crystal, symmetry, experiment, method, lattice constant a [Å], lattice constant b [Å], lattice constant c [Å], density [g/cm³], mean distance to the nearest neighbour [Å], shortest distance from Be to another atom [Å]
α-beryllium chloride, Ibam, "a = 5.285, b = 9.807, c = 5.227 Å (diffraction, on the paper's own axes), density = 1.9 g/cm³ (orthorhombic)", r2SCAN+D3(BJ), 5.144, 9.684, 5.201, 2.049, 2.026, 2.026